DFT results

- tetragonal GeSc₂Te₄(100) in #119, film 11.7 angstroms in thickness: PBE IP 4.78 eV
- trigonal ordered Cu₃In₁.₅Ga₀.₅ScO₆ in #162: MACE-MPA-0 (machine-learned potential) average volume per atom 13.5 Å³/atom
- In2Ga4P3As3 in Cm: PBEsol average volume per atom 23.3 Å³/atom
- Ti₂WSe₃Te₃, 2D sheet: PBE (remark: doubtful: the cell and its end members may not have kept one structure) mixing enthalpy ΔH_mix with respect to TiSeTe and WSeTe in the same 2D structure 54.99 meV per atom
- orthorhombic PdNiSi₂(010) in #26, film 17.5 angstroms in thickness: PBE (remark: doubtful: it includes the strain energy of another functional's geometry) γ_surf 1.67 J/m²
- orthorhombic Ta₂O₅ in #59: LDA (remark: doubtful: it includes the strain energy of another functional's geometry) E_f -3.14 eV/atom; vs observed: Ta2O5 (phase not stated): formation enthalpy = -489 kcal/mol (298 K)
- YTaO4 in P21/c: PBE calculated min. direct gap 2.811 eV; vs observed: YTaO4 (C2/c): band gap = 5.0 eV (transmittance)
- HfO2 in P42/nmc, (100) surface, 5.4 Å film: revPBE γ_surf 1.64 J/m²
- orthorhombic Cd₂MnS₃(010) in #44, film 12.1 angstroms in thickness: PBE maximum spin magnetic moment on a single atom 4.626 μ_B
- tetragonal SnP(100) in #107, film 5.7 angstroms in thickness: PW91 workfunction 4.80 eV
- antifluorite Rh₂P, neutral P vacancy (V_P), 24-atom host supercell, Rh-rich regime: PET-MAD-S 1.6 (machine-learned potential) ΔE_f 2.71 eV
- monoclinic BaSeS in #9: HSE06@PBE calculated min. direct gap 2.056 eV
- monoclinic YSc₂Al₂N₅ in #12: LDA effective mass of electrons 0.30 m_e
- tetragonal Na₂HgO₂(110) in #139, film 9.8 angstroms in thickness: PBE IP 4.79 eV
- rhombohedral CuZnSTe(112̄0) in #160, film 5.7 angstroms in thickness: PBEsol workfunction 5.27 eV
- orthorhombic Pb₃Sn₂Se₂Te₃(010) in #44, film 6.3 angstroms in thickness: PET-OMat-S (machine-learned potential) γ_surf 0.07 J/m²